First-principles data

| formula | space group | case | functional | V/N [Å³ per atom] | expt. |
|---|---|---|---|---|---|
| HfWCSi | R3m, rhombohedral | (0001) biaxial strain, ε = -2% | GGA-PBEsol | 13.8 | - |
| TaVO$_5$ | Cmmm, orthorhombic | - | r²SCAN | 17.1 | TaVO5 (Pnma): volume 16.19 Å³/atom (diffraction) |